Calculated properties

When Mg₂Zn₅S₄Se₃ in No. 160 is calculated with DFT (PBEsol), the atomic volume is 21.5 A^3/atom.

When TaNb₂Si₆ in No. 1 is calculated with PET-MAD-S 1.6 (machine-learned potential), the atomic volume is 14.4 A^3/atom.

We ran HSE06 hybrid DFT on CdHg3Te4 in I-42m (-1% biaxial strain in the (100) plane) and found that its atomic volume is 35.0 A^3/atom.

We ran SevenNet-0+D3(BJ) (machine-learned potential) on LaTaO4 in Cmc21 and found that its atomic volume is 13.7 A^3/atom. In the lab, it shows a volume of 13.61 Å³/atom (diffraction).

We ran CHGNet 0.3.0 (machine-learned potential) on N-niobia (ε_biax = -1% in the (001) plane) and found that its atomic volume is 14.6 A^3/atom. In experiments on unstrained Nb2O5 (C2/c), the volume is 11.91 Å³/atom (diffraction).

When Nb₃Cu in No. 65 is calculated with SevenNet-0 (machine-learned potential), the atomic volume is 17.1 A^3/atom.

When elemental nitrogen in No. 20 (at 2 gigapascals) is calculated with PET-OMAD-S+D3(BJ) (machine-learned potential), the atomic volume is 16.2 A^3/atom.

When As4Te5 in P21/m is calculated with r2SCAN+D3(BJ), the atomic volume is 32.9 A^3/atom.

When BaCaMnCoO₅ in No. 139 (uniaxially strained by +2% along [001]) is calculated with r2SCAN meta-GGA, the atomic volume is 12.5 A^3/atom.

When Ta₂Nb₄As₃P₃ in No. 8 is calculated with PET-OMAD-S (machine-learned potential), the atomic volume is 16.3 A^3/atom.

When Rb₄TeSSe₄ in No. 8 (ε_biax = +1.6% in the (100) plane) is calculated with SCAN+rVV10, the atomic volume is 34.3 A^3/atom.

When YIn3Ge4O14 in R-3m is calculated with MACE-MPA-0 (machine-learned potential), the atomic volume is 11.1 A^3/atom.

When Pd4Ag in R-3m is calculated with r2SCAN meta-GGA, the atomic volume is 15.4 A^3/atom.

We ran MACE-MPA-0+D3(BJ) (machine-learned potential) on TeO2 in Ima2 and found that its atomic volume is 16.5 A^3/atom. Measurements on TeO2 (P41212) find a volume of 14.70 Å³/atom (diffraction).

We ran r2SCAN meta-GGA on Cs₂InF₅ in No. 123 (ε_biax = +0.75% in the (001) plane) and found that its atomic volume is 23.8 A^3/atom.

We ran EAM (force field) on Co₅PtCu in No. 107 and found that its atomic volume is 11.7 A^3/atom.

When NbV5 in P-3m1 (-1% uniaxial strain along [0001]) is calculated with MACE-MPA-0 (machine-learned potential), the atomic volume is 14.2 A^3/atom.

We ran DFT (PBEsol) on TaNbMn in No. 74 (↑↓↑↓ spin stacking of (100) planes) and found that its atomic volume is 15.4 A^3/atom.

We ran DFT (PBEsol) on Ag3Cu4 in I4/mmm (-2% biaxial strain in the (001) plane) and found that its atomic volume is 13.6 A^3/atom.

When Cd4Hg3S6Se in R3m is calculated with DFT (PBEsol), the atomic volume is 25.6 A^3/atom.

We ran HSE06 hybrid DFT on Mg₂BeS₂Te in No. 36 and found that its atomic volume is 22.5 A^3/atom.

We ran PET-OMat-S+D3(BJ) (machine-learned potential) on Cu6SnMoS8 in F-43m and found that its atomic volume is 19.0 A^3/atom.

When C₇H₆ClNO₂ in No. 2 (at 1.5 gigapascals) is calculated with r2SCAN+D3(BJ) (remark: doubtful: the cell isn't fully relaxed), the atomic volume is 9.3 A^3/atom. When C7H6ClNO2 (P-1) at ambient pressure is measured, the volume is 10.99 Å³/atom (293 K, diffraction).

We ran r2SCAN+D3(BJ) on TiSnSSe₃ in No. 8 (ε_biax = +1% in the (100) plane) and found that its atomic volume is 24.0 A^3/atom.